DFT results

compound & space group & case & theory & remark & result & experiment \\
\hline
KMnBiCl₆ & P312 & spins alternating (10-11) planes & DFT-r2SCAN & - & volume 30.3 Å³ per atom & - \\
Fe2PtPdNi4 & P4/mmm & - & SevenNet-0 (machine-learned potential) & - & elastic constant C44 72.83 GPa; Poisson's ratio (Hill average) 0.347; longitudinal speed of sound in a polycrystal 4.181 km/s; transverse speed of sound in a polycrystal 2.023 km/s; elastic Debye temperature 292.5 K & - \\
IrSBr & Pmmn & - & rVV10 & - & computed band gap 0.00 eV & - \\
ordered HfV₃Si₀.₅Ge₁.₅ & C2 & - & PET-OMat-S (machine-learned potential) & - & volume 15.4 Å³ per atom & - \\
Si₃Ge₄ & C2/m & at 2 GPa & SCAN & - & hole mass (harmonic mean over directions) 0.155 m_e & - \\
Y2MnZrS6 & R3 & +1.6% biaxial strain in the (10-10) plane & DFT-PBEsol & - & net moment 0.50 μB per atom & - \\
As₂SSe₂ & C2/m & - & HSE06+D3(BJ) & - & computed band gap 1.11 eV & As2SSe2 (amorphous): optical gap = 1.94 eV \\
Ga₄AlBAs₆ & P3m1 & -1% biaxial strain in the (11-20) plane & vdW-DF2 & - & volume 23.6 Å³ per atom & - \\
rock-salt YN & - & +1.5% uniaxial strain along [001] & DFT (LDA) & - & volume 14.1 Å³ per atom & unstrained YN (Fm-3m): volume = 14.65 Å³/atom (diffraction) \\
dolomite-type Mg₀.₅Cd₀.₅CO₃ & R3̄ & -3% uniaxial strain along [11-20] & DFT-PBEsol & - & volume 10.2 Å³ per atom & unstrained Mg0.5Cd0.5CO3 (R-3): volume = 10.30 Å³/atom (diffraction) \\
vacancy-ordered double perovskite Rb2SeBr6 & Fm-3m & -1.2% uniaxial strain along [111] & DFT-PBEsol & - & energy relative to the unstrained cell 0.371 meV/atom; uniaxial stress, positive in tension -0.279 GPa & - \\
Fe₂Co₂Pd₃ & R3m & - & DFT-PBEsol & - & lowest optical phonon at the zone centre (negative if imaginary) -89.34 cm⁻¹ & - \\
Y₂Au₃Si & Pmm2 & - & DFT-PBEsol & - & volume 20.3 Å³ per atom & - \\
ordered Sr₀.₅Ca₀.₅Cu₂O₂ & I4̄m2 & +2.25% shear strain between [100] and [001] & DFT-HSE06 & doubtful: the cells may differ in a second way, such as a distortion that only some of them made, so their differences needn't come from the stated change & shortest distance from Ca to its first shell of neighbours 2.296 Å; longest distance from Ca to its first shell of neighbours 2.301 Å & - \\
ZrV₂C & Cmcm & on the lattice of TaV2C & DFT-PBEsol & - & density of states within about 0.2 eV of the Fermi level 0.748 states/eV per atom & - \\
YSc₇N₈ & R3̄m & - & DFT-PBEsol & - & volume 11.6 Å³ per atom & - \\